formula & symmetry & case & theory & remark & result & expt. \\
\hline
Cs$_2$MoOBr$_5$ & I4mm & -3% equibiaxial strain in (001) & DFT-HSE06 & without LO-TO splitting & highest phonon wavenumber at q = 0 (without LO–TO splitting) 1017 cm-1 & - \\
CoTeI & Pmmn & pressure: 3 GPa & DFT (LDA) & - & atomic volume 23 A^3/atom & - \\
Sr$_2$Cu$_2$Ag & Immm & - & DFT-HSE06 & - & density of states N(E) averaged over approximately E$_F$ ± 0.2 eV 0.442 states/eV per atom & - \\
In$_2$Ga$_2$As$_3$Sb & P3m1 & - & GFN1-xTB (tight binding) & without LO-TO splitting & highest phonon wavenumber at q = 0 (without LO–TO splitting) 247 cm-1 & - \\
ScZn$_2$SbSO$_5$ & P1 & - & DFT-PBEsol & - & average electronic part of the relative permittivity 5.652; static refractive index n(0) averaged over directions 2.377 & - \\
CdHg$_2$Se$_2$Te & Cmc2$_1$ & - & DFT-PBEsol & - & enthalpy of formation -0.3 eV atom⁻¹ & - \\
bismuthinite (bismuth trisulfide) & Pnma & +0.75% equibiaxial strain in (100) & MACE-MPA-0+D3(BJ) (machine-learned potential) & - & strain energy E$_s$ 0.743 meV atom⁻¹; half-trace of the in-plane stress tensor (compression negative) 0.641 GPa & - \\
Sr2H2BrI & P4mm & - & DFT-HSE06 & - & C13 15.38 GPa; C33 12.70 GPa; C44 15.48 GPa; Poisson's ratio from the Hill-averaged bulk and shear moduli 0.212; longitudinal wave velocity of the polycrystalline aggregate 2.920 km/s; transverse elastic wave velocity in the polycrystal 1.764 km/s & - \\
MgRh2B2 & I4/mmm & - & DFT-r2SCAN & - & density of states N(E) averaged over approximately E$_F$ ± 0.2 eV 0.129 states/eV per atom; orientationally averaged unscreened plasma frequency 3.542 eV; ω$_p$ (basal plane) 3.793 eV; bare c-axis plasma frequency ω$_p$,c 2.980 eV; ρ$_{0λ}$ averaged over transport directions 26.89 10⁻¹⁶ Ω m²; (ρλ)_ab 23.89 10⁻¹⁶ Ω m² & - \\
Ba$_2$AuIn$_3$ & Cm & -3% equibiaxial strain in (001) & DFT-r2SCAN & - & longest center-to-vertex distance in the In coordination polyhedron 3.146 angstrom; strain along the (001) plane normal 2.778 % & - \\
KRb2Nb3O9 & P3m1, No. 156 & - & evGW0@r2SCAN & - & calculated E$_{gap}$ 4.3 eV & - \\
Cu2O & P43212 & - & DFT-r2SCAN & doubtful & theoretical density 6.196 g cm⁻³; c-axis length 11.15 angstrom & Cu2O (cuprite, Pn-3m): density 5.9 g/cm³ \\
MgAg$_2$TiS$_4$ & I-4 & - & DFT-PBEsol & - & C13 59.53 GPa; C33 75.28 GPa; C44 14.22 GPa; Poisson's ratio from the Hill-averaged bulk and shear moduli 0.413; longitudinal wave velocity of the polycrystalline aggregate 4.542 km/s; transverse elastic wave velocity in the polycrystal 1.746 km/s & - \\
Al$_2$S$_2$ClBr & Cm & - & HSE06+D3 & - & calculated E$_{gap}$ 4.5 eV & - \\
NbAl5 & Cm & - & DFT-PBEsol & - & density of states N(E) averaged over approximately E$_F$ ± 0.2 eV 0.383 states/eV per atom; G$_H$ 55.68 GPa; E$_{VRH}$ 142.3 GPa; orientationally averaged unscreened plasma frequency 5.395 eV; ρ$_{0λ}$ averaged over transport directions 12.74 10⁻¹⁶ Ω m²; Poisson's ratio from the Hill-averaged bulk and shear moduli 0.278 & - \\
ZrAuGa & F-43m & - & DFT (LDA) & - & K$_0$ 142 GPa & - \\
Ag$_2$TeF$_6$ & P-31m & - & DFT-PBEsol & doubtful: it relaxed to a cell whose proportions differ from the given one's by over 8% & enthalpy of formation -1.5 eV atom⁻¹ & - \\
Rb2K3AgO2Te & Pmm2 & +3% biaxial strain in the (100) plane & r2SCAN+D4 & - & static dielectric constant ε$_0$ 8 & - \\
Li2AgPS4 & I-42m & - & r2SCAN+D4 & - & average electronic part of the relative permittivity 4.932; static refractive index n(0) averaged over directions 2.221; optical anisotropy Δn (n$_e$ − n$_o$) -0.180 & - \\
h-boron nitride & - & - & HSE06+BSE & - & E$_B$ of the lowest-lying direct exciton 0.802 eV; energy of the first bright exciton 5.215 eV; index of refraction n at a wavelength of 589 nm accounting for electron-hole attraction 2.178 & exciton binding energy 149 meV (hBN, single crystal, optical absorption and cathodoluminescence), refractive index 1.952 (3-coordinated, at 589 nm, mean over crystal directions) \\
rock-salt magnesium selenide & Fm-3m & -1.5% [111] uniaxial strain & DFT-PBEsol & - & calculated E$_{gap}$ 1.7 eV & unstrained MgSe (zincblende, F-43m): band gap 4.0 eV \\
BaSrPb$_4$Te$_6$ & C2/m & -2.4% [010] uniaxial strain & DFT-PBEsol & without LO-TO splitting & highest phonon wavenumber at q = 0 (without LO–TO splitting) 146 cm-1 & - \\
Cs$_4$AuCuAs$_2$ & C2/m & - & DFT-r2SCAN & - & calculated E$_{gap}$ 1.1 eV & - \\
ordered In$_{0.5}$Ga$_{0.5}$N & R-3m & +1.6% equibiaxial strain in (10-10) & DFT-HSE06 & - & calculated minimum direct band gap 1.694 eV & In0.5Ga0.5N (alloy, wurtzite, P63mc): band gap 1.75 eV (film, 295 K, optical absorption) \\